SnSi5C6 in P3m1, In replacing Si (In_Si) (site 5 of 5), 1-in-15 replacement by PBEsol (remark: doubtful: it includes the strain energy of another functional's geometry) => substitution energy 3.2 eV
In2TeS in Pmn21, (100) surface, 6.4 Å film by HSEsol => computed electronic band gap 0.9 eV
Hf3SeS5 in P31m by PET-OMat-S+D3(BJ) (machine-learned potential) => shear modulus (VRH average) 25.64 GPa, E_VRH 62.64 GPa, highest zone-center phonon frequency of the computed cell 323.3 cm^-1, E_mix (ref. HfSe2 and HfS2, both P-3m1) 1.789 meV/atom, Hill-averaged Poisson ratio 0.222
CdSe, (10-10) film, about 15 Å thick, with Te for the outermost Se by PBE0@PBE => computed minimum direct band gap 1.962 eV
TaAl(010) surface in Cmmm, thickness t = 19.0 Å by PBE => density of states within about 0.2 eV of the Fermi energy 0.545 states/eV per atom
4H-SnS2 in P63mc, sheet, 1 layer by PBEsol+D3(BJ) => electron affinity (EA) 5.2 eV [lab value: SnS2 (P-3m1): electron affinity = 4.2 eV]
CsCdBr3 in P63/mmc, (10-10) surface, 19.8 Å film by r2SCAN => nearest-neighbor distance averaged over all atoms 2.987 Å, slab thickness between the outermost nuclei 17.91 Å, shortest interatomic distance d_min 2.763 Å
KAgO2 in P21/c by PBEsol => cell volume per atom 15 A^3/atom
In2GaAl2P5(010) surface in Cm, thickness t = 6.0 Å by PBE => surface energy 0.8 J m-2
LiSrN in P42/mmc, neutral Sr self-interstitial (Sr_i), 24-atom simulation cell by PBE+D3 => largest single-site spin moment (m_max) 0.000 μ_B
B2 CoGa in Pm-3m, (110) surface, 6.1 Å film by MS2 (remark: doubtful: it includes the strain energy of another functional's geometry) => surface energy 1.9 J m-2
MgSnAs2 in R3m, In replacing Mg (In_Mg), 14.3% In doping by PBEsol => a-axis lattice constant 4.311 Å, unit-cell edge length c 20.76 Å, ⟨dNN⟩ (dopant site, 4-fold coordination) 2.627 Å, lattice volume change on a per-atom basis 0.953 %
TaMoS2Se2 in Cm, freestanding sheet, 2 layers thick by MS2 => computed electronic band gap 0.0 eV
InAl2BP4 in P3m1 by PBE0@PBE => computed electronic band gap 1.6 eV
In6AlGaP8 in Pm by PBEsol => density 4.454 g/cc, nearest-neighbor distance averaged over all atoms 2.471 Å, a-axis lattice constant 7.066 Å, b 4.084 Å, unit-cell edge length c 13.56 Å, β angle of the conventional unit cell 100.0 deg
InGa3Te2Se2 in P3m1, Sn substituting for Ga (next to 1 Ga and 3 Te), 1 in 12 by PET-OMat-S+D3(BJ) (machine-learned potential) => substitution energy 0.7 eV
Mg2STe in P3m1 by PBEsol => a-axis lattice constant 4.293 Å, unit-cell edge length c 13.80 Å, density 3.141 g/cc, nearest-neighbor distance averaged over all atoms 2.553 Å, shortest interatomic distance d_min 2.432 Å
tetragonal AgGaS2 by r2SCAN+D4 => cell volume per atom 21 A^3/atom [lab value: volume = 21.15 Å³/atom (diffraction)]
Mn2ZnAl(110) surface in P4/mmm, thickness t = 7.7 Å by PBE => density of states within about 0.2 eV of the Fermi energy 0.847 states/eV per atom, spin polarization near EF -28.93 %, largest single-site spin moment (m_max) 3.152 μ_B
delafossite CuAlO2 in R-3m, Mn replacing Cu (Mn_Cu), 1-in-7 replacement by PBE+U => computed width of the largest electronic gap close to EF 1.097 eV, computed energy gap between occupied and unoccupied states 0.364 eV
Re3MoTe8 in Pm by PBEsol => density of states within about 0.4 eV of the Fermi energy 0.461 states/eV per atom
KRb3Ni2O4 in Amm2 by PBE => formation energy per atom -1.1 eV/atom
chalcopyrite AgGaSe2 in I-42d, (110) surface, 4.3 Å film by PBE => electron affinity (EA) 3.8 eV
6H-ZnS by PBE+rVV10L => computed electronic band gap 2.2 eV [lab value: band gap = 3.84 eV (6H)]